First-principles data

Calculations on CdZn4S5 [I-4m2] (on the lattice of CdZn4Se5) with AM05 yield a calculated minimum direct band gap of 1.088 eV. Measurements on CdZn4S5 (alloy, F-43m) find a band gap of 3.25 eV (film, 190 nm, optical absorption).
Calculations on CoFe$_{5}$Se$_{6}$ [P$\bar{3}$m1] with PET-OMat-S (machine-learned potential) yield a volume of 16.4 Å³ per atom.
Calculations on a sheet of Mo2SSe3 (-1% uniaxial strain in its plane, at right angles to a shortest lattice vector) with GGA-PBEsol yield an a-axis length of 3.242 Å, a b-axis lattice constant of 5.542 Å, a mean distance to the closest neighbouring atom of 2.447 Å, a vertical distance between the top and bottom atoms of 3.387 Å, a d$_{min}$(Se–first shell) of 2.504 Å and a maximum first-shell Se–neighbour separation r$_{max}$ of 2.518 Å.
With DFT-LDA, we obtain for ZrGeSi$_{2}$O$_{8}$ [P2/m] ((100) in-plane biaxial strain of -2%) a hole eff. mass (directional harmonic avg.) of 1.694 m_e.
Calculations on CuPt-ordered GaAlAs2 [R3m] (-3% uniaxial strain along [0001]) with GFN1-xTB (tight binding) yield a volume of 22.5 Å³ per atom.
Calculations on ZrSiC2 [P63mc] with r²SCAN yield a hole eff. mass (directional harmonic avg.) of 0.713 m_e.
Calculations on AlNi$_{2}$Ag [F$\bar{4}$3m] with GGA-PBEsol yield an a-axis length of 5.879 Å, a crystallographic density D$_{x}$ of 8.245 g/cc, a mean distance to the closest neighbouring atom of 2.546 Å, a d$_{min}$(Ni–first shell) of 2.546 Å and a maximum first-shell Ni–neighbour separation r$_{max}$ of 2.546 Å.
Calculations on PbSnTe2 [Pmma] (+1% biaxial strain in the (001) plane, other dimensions held) with r²SCAN (remark: doubtful) yield a density of electronic states g(E) within roughly 0.2 eV on either side of the Fermi level of 0.057 states/eV per atom.
With LAK, we obtain for WGeSi [I4mm] ((001) in-plane biaxial strain of +0.75%) a density of electronic states g(E) within roughly 0.2 eV on either side of the Fermi level of 0.081 states/eV per atom, an energy difference ΔE with respect to the unstrained lattice of 2.328 meV per atom and a direction-averaged in-plane stress σ$_{ip}$ (positive for tension) of 3.505 GPa.
With GGA-PBE, we obtain for vacancy-ordered double perovskite potassium hexabromostannate(IV) [Fm$\bar{3}$m] ((110) in-plane biaxial strain of -1.5%) a volume of 34.9 Å³ per atom.
Calculations on Sr2TiFeO6 [Fm-3m] with WC (remark: doubtful) yield a net magnetic moment μ of 0.20 μB/atom.
Calculations on Nb6AlSb [Pm-3] (on the lattice of Nb6AlAs) with DFT-LDA yield a density of electronic states g(E) within roughly 0.2 eV on either side of the Fermi level of 1.233 states/eV per atom.
Calculations on Nb$_{2}$SrLiO$_{6}$ [Cmmm] with MACE-MPA-0 (machine-learned potential) yield a bulk modulus B of 154 GPa.
Calculations on ordered ZnS$_{0.5}$Se$_{0.5}$ [P3m1] ((0001) in-plane biaxial strain of +4.5%) with GGA-PBEsol yield a volume of 22.1 Å³ per atom.
With GFN1-xTB (tight binding), we obtain for GaInP2 [P3m1] (remark: without LO-TO splitting) a highest phonon wavenumber at q = 0 (without LO–TO splitting) of 370 1/cm. In the lab, GaInP2 (alloy, F-43m) shows a highest zone-centre phonon of 372 cm⁻¹ (infrared transmission).
Calculations on YLuO3 [P3m1] with HSE yield a calculated band gap of 5.96 eV.